Computed values

Fe5Ni (P-3m1)
functional: DFT-PBEsol
remark: doubtful: it includes the strain energy of another functional's geometry
formation energy: 0.13 eV/atom

HfNiSi (F-43m)
functional: WC
mean electron effective mass: 0.61 m_e

NaNiMnO4 (Imma)
functional: PBE+U
net magnetic moment: 0.57 μB/atom

rhombohedral KAsF6
functional: DFT-PBE
volume: 15.4 Å³/atom
measured: volume 14.17 Å³/atom (291 K, diffraction)

SiO2 (Pna21), -3% biaxial strain in the (001) plane
functional: vdW-DF2
energy relative to the unstrained cell: 5.944 meV/atom
mean in-plane stress, positive in tension: -2.337 GPa

La2PtO4 (I4/mmm)
functional: DFT-PBEsol
density: 8.724 g/cm³
mean distance to the nearest neighbour: 2.215 Å
lattice constant a: 4.034 Å
lattice constant c: 12.56 Å
mean distance from the Pt site to its 4 nearest neighbours: 2.017 Å

CrMoN2 (P63/mmc), +1.2% biaxial strain in the (0001) plane
functional: CHGNet 0.3.0 (machine-learned potential)
volume: 9.2 Å³/atom

Mg2BiCl (R3m)
functional: DFT-PBE
volume: 27.8 Å³/atom

21R-SiC, +1.6% biaxial strain in the (0001) plane, other dimensions held
functional: vdW-DF-C09
hole mass (harmonic mean over directions): 0.500 m_e
measured: unstrained SiC (6H, P63mc): hole mass 1 m_e (single overall value)

MoWRu4Co2 (P-6m2), +2% biaxial strain in the (0001) plane
functional: DFT-PBE
strain normal to the (0001) plane: -1.371 %

TiTaWCo9 (P4mm)
functional: DFT-PBE
density of states within about 0.4 eV of the Fermi level: 0.997 states/eV per atom

SnZnS2 (Pm), -4.5% biaxial strain in the (010) plane, other dimensions held
functional: rev-vdW-DF2
energy relative to the unstrained cell: 21.38 meV/atom
mean in-plane stress, positive in tension: -3.240 GPa

SnSSe (P-3m1), +0.5% biaxial strain in the (0001) plane
functional: PBE+D3(BJ)
lowest optical phonon at the zone centre (negative if imaginary): 28.55 cm⁻¹

NiAs-type PtBi
functional: PET-OMat-S (machine-learned potential)
volume: 23.6 Å³/atom
measured: volume 22.13 Å³/atom (diffraction)

CaC2-type SrC2, -3% uniaxial strain along [110]
functional: PBEsol+D4
volume: 17.8 Å³/atom
measured: unstrained SrC2 (I4/mmm): volume 19.09 Å³/atom (diffraction)

Co3NiCu3Zn (P-6m2), at 4 GPa
functional: DFT-PBEsol
lattice constant a: 4.943 Å
lattice constant c: 4.112 Å
density: 9.382 g/cm³
mean distance to the nearest neighbour: 2.449 Å
shortest distance from Cu to its first shell of neighbours: 2.440 Å
longest distance from Cu to its first shell of neighbours: 2.513 Å

MgSiAs2 (Pna21)
functional: DFT-PBE
calculated band gap: 1.41 eV
measured: MgSiAs2 (I-42d): band gap 1.83 eV

MoReSn2S8 (P3m1), -1.5% biaxial strain in the (0001) plane
functional: PBE+D3(BJ)
lattice constant a: 3.342 Å
lattice constant c: 23.69 Å
density: 5.624 g/cm³
mean distance to the nearest neighbour: 2.482 Å
shortest distance from Re to its first shell of neighbours: 2.402 Å
longest distance from Re to its first shell of neighbours: 2.406 Å

B2 CoAl (Pm-3m)
functional: DFT (LDA)
remark: doubtful
largest spin moment on one atom: 0.000 μB

ordered Ge0.625Si0.375 (P3m1), -1.2% biaxial strain in the (0001) plane
functional: DFT (r2SCAN)
lattice constant a: 3.889 Å
lattice constant c: 25.95 Å
density: 4.372 g/cm³
mean distance to the nearest neighbour: 2.388 Å
shortest distance from Si to its first shell of neighbours: 2.353 Å
longest distance from Si to its first shell of neighbours: 2.415 Å

RbBe2BO3F2 (R32)
functional: r2SCAN+D3(BJ)
formation energy: -3.02 eV/atom

Zr2PbO3 (P-6m2)
functional: DFT-PBE
density of states within about 0.2 eV of the Fermi level: 0.553 states/eV per atom

PtPdSi (Amm2), +0.8% biaxial strain in the (001) plane
functional: DFT-PBEsol
volume: 14.2 Å³/atom

AlTaS4 (Cmmm)
functional: DFT-PBE
density of states within about 0.2 eV of the Fermi level: 0.155 states/eV per atom